DFT-LDA run on Y₂MgP₂Br₂ [R3m] finished: average volume per atom = 27.2 Å^3/atom
GGA-PBE run on dwornikite (H₂NiSO₅), +2% uniaxial strain along [001] finished: average volume per atom = 9.9 Å^3/atom [measured: unstrained H2NiSO5 (C2/c): volume 9.52 Å³/atom (273 K, diffraction)]